First-principles data

triclinic indium niobium tungsten nitride InNbWN4 in P-1 / r2SCAN / mean atomic volume: 13.3 Å³ per atom
LaRuB in P21/c / r2SCAN / mean atomic volume: 19.0 Å³ per atom
hexagonal Zr-Fe-Al compound Zr6FeAl2 in P-62m / r2SCAN / mean atomic volume: 20.3 Å³ per atom [measured: volume 20.29 Å³/atom (diffraction)]
CuHfO3 in P63/mmc / r2SCAN+U / mean atomic volume: 11.1 Å³ per atom
monoclinic Mo-Pd-Ag compound MoPdAg2 in P2/m / r2SCAN / mean atomic volume: 16.2 Å³ per atom
rhombohedral calcium nickel silicide Ca3NiSi6 in R-3m / r2SCAN / mean atomic volume: 20.9 Å³ per atom
monoclinic dialuminium titanium pentaoxide in C2/c / r2SCAN / mean atomic volume: 9.4 Å³ per atom
CoNi3Si8 in Pm-3m / r2SCAN / mean atomic volume: 12.8 Å³ per atom